Calculated properties

rSCAN predicts that a sheet of HfS2 has a calculated E$_g$ (direct) of 2.434 eV.
DFT (PBEsol) gives ZnAgCsSe$_2$ [Cmme] a calculated bandgap of 1.76 eV.
SCAN predicts that PtSnTiS$_6$ [P3m1] (lattice parameters set to ZrSnPtS$_6$ values) has a calculated E$_g$ (direct) of 0.544 eV.
HSE06 hybrid DFT predicts that Pb2STe [Fddd] (I41/amd order) has a cell volume per atom of 30.8 Å^3/atom.
r2SCAN meta-GGA predicts that MgAuY$_2$ [Fm-3m] has a formation energy from the elements of -0.47 eV atom⁻¹.
HSE06 hybrid DFT predicts that GaTl$_2$Cs$_3$O$_6$ [C2/m] (ε$_{biax}$ = -0.75% in the (010) plane) has a calculated bandgap of 2.39 eV.
r2SCAN meta-GGA gives Cu$_2$Ge [Fm-3m] a lattice parameter a of 5.623 Å, a ρ of 7.463 g/cm3, an average distance from each atom to its closest neighbor of 2.435 Å and a shortest Cu–X distance (X any atom) of 2.435 Å.
MACE-MPA-0 (machine-learned potential) gives Co6SiSb [P4/mmm] a bulk modulus B$_0$ of 180 GPa.
DFT (PBEsol) predicts that Zr$_3$GeAs [Cmcm] has a bulk modulus B$_0$ of 120 GPa.
PBEsol+DMFT predicts that ordered CoPdGe$_{0.5}$Si$_{0.5}$ [P4mm] has a largest lasting magnetic moment of any d shell in the paramagnetic regime of 0.675 μB, a max. d-shell μ$_{inst}$ of 1.502 μB and a quasiparticle mass renormalisation of 2.030.
HSE06 hybrid DFT predicts that Rh$_3$Hf$_2$Y$_2$ [R-3m] has a DOS within ~0.2 eV of E$_F$ of 0.286 states/eV per atom.
DFT (PBEsol) gives MgPb$_4$S$_3$Se$_2$ [I4mm] (+4.5% shear, axes [100] and [001]) an E(ε) − E(0) of 1.702 meV atom⁻¹ and a shear stress of 0.453 GPa.
r2SCAN meta-GGA gives VYS$_4$ [I4$_1$/a] a harmonic average of the effective mass of holes over crystal directions of 1.357 m_0.
r2SCAN meta-GGA gives C$_{10}$H$_{12}$As$_2$O$_8$S$_2$ [P-1] (remark: doubtful: it includes the strain energy of another functional's geometry) a formation energy from the elements of -0.40 eV atom⁻¹.
HSE06 hybrid DFT gives La$_2$O$_3$ (lanthana) [Pnma] a cell volume per atom of 15.7 Å^3/atom. When La2O3 (Ia-3) is measured, the volume is 18.62 Å³/atom (diffraction).
PET-OMAD-S (machine-learned potential) predicts that ZnCu2In2S5 [P1] (remark: without LO-TO splitting) has an ω$_{max}$(Γ) of 356 cm^-1.
r2SCAN meta-GGA gives BaAs3 [P21/c] a median energy of optical excitations of 3.528 eV.
HSE12s gives PdHf$_2$Sb$_3$ [P-4m2] a calculated bandgap of 0.00 eV.
HSE06 hybrid DFT gives Fe$_3$Pb$_4$O$_8$I [P4/mmm] (under an applied pressure of 3 GPa) a largest atomic spin magnetic moment of 4.281 μB.
HSE06 hybrid DFT gives Cu$_2$LiNa$_2$FrP$_2$ [C2/m] (under an applied pressure of 1 GPa) a calculated bandgap of 1.22 eV.
PET-OMat-S (machine-learned potential) predicts that Y3P2Bi [P-3m1] has a G$_{VRH}$ of 31.61 GPa, a Young's modulus (Voigt–Reuss–Hill average) of 82.53 GPa, a c$_{11}$ of 109.0 GPa, a c$_{12}$ of 40.20 GPa, a c$_{13}$ of 60.61 GPa and a c$_{33}$ of 95.68 GPa.
PET-OMat-S (machine-learned potential) predicts that V$_3$FeP$_4$ [Pm] has a formation energy from the elements of -0.73 eV atom⁻¹.
DFT (PBEsol) predicts that Pd3Sb [Pm-3m] has a DOS within ~0.2 eV of E$_F$ of 0.758 states/eV per atom, an average electron speed at the Fermi level of 3.743 10⁵ m/s, a G$_{VRH}$ of 45.57 GPa, a Young's modulus (Voigt–Reuss–Hill average) of 125.9 GPa, a c$_{11}$ of 228.3 GPa and a c$_{12}$ of 151.2 GPa.
HISS predicts that Ag2CuAl [P4/mmm] (on the lattice of Ni2CuAl) has a calculated bandgap of 0.00 eV.
DFT (PBEsol) gives LaF3 [P63/mmc] (-1% uniaxial strain along [0001]) a cell volume per atom of 13.3 Å^3/atom. Experiment gives unstrained LaF3 (P63/mmc) a volume of 13.70 Å³/atom (diffraction).
DFT-LDA gives IrBiF$_6$ [R-3] an electron band mass of 0.95 m_0.
r2SCAN+D3(BJ) predicts that NbTa$_2$S$_6$ [P-31m] has a calculated bandgap of 0.00 eV.
PBEsol+DMFT gives AlCr [Fd-3m] a largest lasting magnetic moment of any d shell in the paramagnetic regime of 0.258 μB, a max. d-shell μ$_{inst}$ of 2.106 μB and a quasiparticle mass renormalisation of 1.407.
SevenNet-l3i5 (machine-learned potential) predicts that MoTl$_2$Br$_5$I [I4mm] (remark: without LO-TO splitting) has an ω$_{max}$(Γ) of 223 cm^-1.
r2SCAN meta-GGA gives WMoTe4 [Amm2] (remark: doubtful) an electron band mass of 0.53 m_0.
r2SCAN meta-GGA predicts that Pt$_4$ScBa$_3$ [P4/mmm] has a cell volume per atom of 25.0 Å^3/atom.
HSE06 hybrid DFT gives SnGeSeTe [R3m] (+2% biaxial strain in the (10-10) plane) a calculated E$_g$ (direct) of 0.742 eV, an E(ε) − E(0) of 3.672 meV atom⁻¹ and an average in-plane stress (tensile positive) of 1.107 GPa.